Computed values

Task: estimate the DFT-PBEsol result for cobalt at the copper position in Y3Cu4Si4 (C2/m) (1 out of 12).
Answer: energy of substitution 0.12 eV

Task: estimate the DFT-r2SCAN result for oxygen at the carbon position (next to 3 Nb and 3 V) in TaNb4VC3 (P3m1) (1 out of 12).
Answer: energy of substitution -2.27 eV

Q: What does DFT-HSE06 give for the (100) MgPtIn surface (I4mm) (thickness t = 5.2 Å) (remark: doubtful: it includes the strain energy of another functional's geometry)?
A: The surface formation energy is 1.27 J/m².

Q: What does DFT-HSE06 give for the (110) Pd3CuIn2 surface (P4/mmm) (thickness t = 9.2 Å)?
A: The computed E_gap is 0.00 eV.

Task: estimate the DFT-PBEsol result for GeO2 (germanium oxide) (Pnma) (remark: doubtful: it relaxed to a cell whose proportions differ from the given one's by over 8%).
Answer: computed E_gap 2.88 eV
When GeO2 (rutile, P42/mnm) is measured, the band gap is 4.68 eV (10 K, optical absorption).

Task: estimate the DFT-r2SCAN result for selenium at the chlorine position in Rb2LiLuCl6 (Fm-3m) (16.7% Se doping).
Answer: unit-cell edge length a 10.36 Å, mean dopant–neighbour distance over the 2 closest atoms 2.680 Å and change in cell volume per atom 3.260 %

Q: What does DFT-r2SCAN give for ordered In0.5Ga0.5F3 (R-3)?
A: The m_e* is 0.51 m_e.

Task: estimate the vdW-DF-C09 result for tantalum at the aluminum position in monoclinic aluminum orthoniobate (1 out of 6).
Answer: total magnetic moment per cell 1.995 Bohr magnetons and maximum local spin moment 0.543 Bohr magnetons

Task: estimate the DFT-PBEsol result for the (10-10) surface of Hf6AgSb2 (P-62m) (6.7 Å film).
Answer: surface formation energy 1.83 J/m²

Q: What does DFT-PBEsol give for a neutral zinc interstitial in Ba2AgZn3 (Fmmm) (24-atom simulation cell, with respect to the elemental phases)?
A: The defect formation energy is 0.95 eV.

Q: What does DFT-HSE06 give for antimony at the nitrogen position in beta-TaNO (P2_1/c) (1 out of 16)?
A: The unit-cell edge length a is 5.042 Å, the lattice parameter b is 5.087 Å, the unit-cell edge length c is 5.259 Å and the change in cell volume per atom is 4.391 %.

Task: estimate the DFT-PBEsol result for Ru substituting for Fe in FeCo2NiB4 (Pm) (1 in 4).
Answer: average DOS within approximately ±0.4 eV of the Fermi level 0.375 states/eV per atom

Q: What does DFT-HSE06 give for the (110) surface of Ti2Nb2CN3 (P4mm) (4.3 Å film) (remark: doubtful: it includes the strain energy of another functional's geometry)?
A: The surface formation energy is 1.43 J/m².

Q: What does HSE12s give for Pb substituting for Ge (site 1 of 2) in Y8Ge5Te (I-4) (1 in 10)?
A: The average DOS within approximately ±0.4 eV of the Fermi level is 0.638 states/eV per atom.

Q: What does GW (G0W0 from HSE06) give for chalcopyrite AgGaS2 (I-42d)?
A: The computed maximum gap around the Fermi energy is 2.403 eV and the computed energy gap between occupied and unoccupied states is 2.403 eV.
Experiment gives it a band gap of 2.7 eV.

Q: What does rVV10 give for C substituting for N (next to 6 W) in W2MoN3 (P-6m2) (1 in 12)?
A: The average DOS within approximately ±0.4 eV of the Fermi level is 0.497 states/eV per atom.